Calculated properties

Formula	Symmetry	System	Theory	Remark	Computed energy band gap [eV]	experimental value
Ga2SeSTe	Cc	[010], [001] shear strain component = +1.5%	HSE06 hybrid DFT	-	2.76	-
SnAlNb$_6$	Pm$\bar{3}$	-	mBEEF	-	0.00	-
Al$_2$InC	R$\bar{3}$m	-	HISS	-	0.00	-
Mg$_2$SiO$_4$	P$\bar{3}$m1	-1.6% biaxial strain in the (0001) plane	PBEsol+D3(BJ)	-	4.93	unstrained Mg2SiO4 (forsterite, Pnma): band gap = 8.8 eV (298 K, approximate value)
AlCu$_2$Pt$_2$Co	Fmm2	at 12 GPa	EV93	-	0.00	-
FeMn$_3$B$_3$C	Pm	+0.8% biaxial strain in the (001) plane	HISS	-	0.00	-
PbCdKCs	Ama2	-	TASK	-	0.81	-
Al$_2$Cd$_3$Se$_6$	R3	on the lattice of Zn3Al2Se6	HSE06 hybrid DFT	-	2.54	-
Au2GaSn2	Cmc21	+1.2% uniaxial strain along [010]	HSE12s	-	0.00	-
B2 SrTe	-	at 3 GPa	M06-SX	-	0.95	SrTe (Fm-3m) at ambient pressure: smallest direct gap = 3.6 eV (optical spectroscopy)
Rb3RhH6	Fm-3m	at 1.5 GPa	WC	-	3.04	-
NbP$_2$	C2/m	+3% biaxial strain in the (001) plane	HSE03	-	0.00	-
CoRu2Cu	P4/mmm	-	rSCAN	-	0.00	-
Sn$_4$AlCu$_3$La$_2$	P$\bar{4}$m2	-	DFT-LDA	-	0.00	-
Ta2O5	C2/m	-0.75% biaxial strain in the (010) plane	HSE06 hybrid DFT	-	4.71	Ta2O5 (phase not stated): band gap = 4.0 eV (n-type)
Cs2NaLi2Br5	P1	+1.5% uniaxial strain along [100]	DFT (PBEsol)	doubtful: the cell's symmetry or starting geometry may have kept it from a lower structure	4.10	-
chalcopyrite InCuSe$_2$	-	-	HSE06 hybrid DFT	-	0.77	band gap = 1.05 eV (chalcopyrite)
In2Ti2O7	C2/m	-	B1WC	-	4.67	-
GeBi$_2$Te$_4$	R$\bar{3}$m	-3.6% uniaxial strain along [11-20]	HSE06 hybrid DFT	-	0.94	unstrained GeBi2Te4 (R-3m): band gap = 0.18 eV
SnGeP4Te8	C2/m	on the lattice of SnGeAs4Te8	rev-vdW-DF2	doubtful: the gap is so narrow that the bands may be crossed or inverted	0.04	-
NiTa$_7$	Im$\bar{3}$m	-	AM05	-	0.00	-
InPd$_4$Mn$_3$	I4/mmm	-	DFT (PBEsol)	not the ground state	0.00	-
C$_{12}$H$_{10}$Cl$_2$HgN$_2$O$_4$	P$\bar{1}$	-	DSH	-	5.36	-
AuCu$_5$Co$_4$Hf$_6$	Amm2	-1.6% uniaxial strain along [001]	DFT (PBEsol)	-	0.00	-